crystal & symmetry & case & method & result & expt. \\
\hline
B2SO6 & C2 & - & HSE06 & magnetic moment 0.00 Bohr magnetons per atom & - \\
Cs3AgI2 & P-3m1 & - & r²SCAN & shear modulus G 7 GPa; Young's modulus 17 GPa & - \\
Mg9V7O16 & C2/m & - & r2SCAN+U & volume per atom 9.6 Å³ per atom & - \\
K$_2$Nb$_3$SbO$_{11}$ & C2 & - & r²SCAN & formation enthalpy -2.54 eV per atom & - \\
Cu$_4$WSe$_5$ & P$\bar{1}$ & - & r2SCAN+rVV10 & mass density 7.30 g/cc; energy relative to competing phases 41 meV atom⁻¹; atomisation energy per atom 4.12 eV per atom; D(E$_F$) 0.48 per eV per atom & - \\
Y$_2$NiIr & P2$_1$/m & - & r²SCAN & incompressibility 95 GPa & - \\
cubic BAs & F-43m & - & HSE06 & calculated energy gap 1.83 eV & band gap = 1.82 eV (cubic (zinc blende), single crystal, 300 K, UV-visible absorption) \\
AlSi$_2$C$_2$N & Cmc2$_1$ & - & derived from diffusion Monte Carlo on cohesion (with LDA's fixed nodes) and from the RPA on formation and cohesion (on r2SCAN's orbitals) & cohesive energy missed by the RPA 0.30 eV per atom & - \\
Ca4Nd4Cu3Al2O16 & Cmcm & - & r²SCAN & volume per atom 12.0 Å³ per atom & - \\
Cr2RuSb6 & P21/c & - & r2SCAN+rVV10 & mass density 7.76 g/cc; energy relative to competing phases 20 meV atom⁻¹; atomisation energy per atom 3.58 eV per atom; D(E$_F$) 0.07 per eV per atom & - \\
Rh$_2$FeIn & P4/mmm & double counting: fixed, bands: r2scan, kelvin: 600 & r2SCAN+DMFT at 600 K with a fixed double counting & relative DMFT spectral weight of the magnetic ions at the poorer gap edge (taken as 0 for no gap or a gap set by a wide band) 0.00 %; mean persistent Fe moment (DMFT) 2.97 μ_B & - \\
K$_2$Na$_6$Bi$_2$O$_4$Te$_3$ & P$\bar{1}$ & - & r2SCAN+rVV10 & formation enthalpy -1.24 eV per atom & - \\
Ba$_2$Nb$_5$O$_9$ & P4/mmm & - & r²SCAN & volume per atom 13.4 Å³ per atom & volume = 13.29 Å³/atom (diffraction) \\
Ba$_2$Sb$_2$Te$_3$(01$\bar{1}$5) surface & R$\bar{3}$m & - & r2SCAN+rVV10 & workfunction 4.04 eV & - \\
RbAgFeF$_6$ & Pnma & - & r2SCAN+U & volume per atom 16.1 Å³ per atom & - \\
KFeH$_4$P$_4$O$_{14}$ & P$\bar{1}$ & - & r2SCAN+U+rVV10 & formation enthalpy -2.07 eV per atom & - \\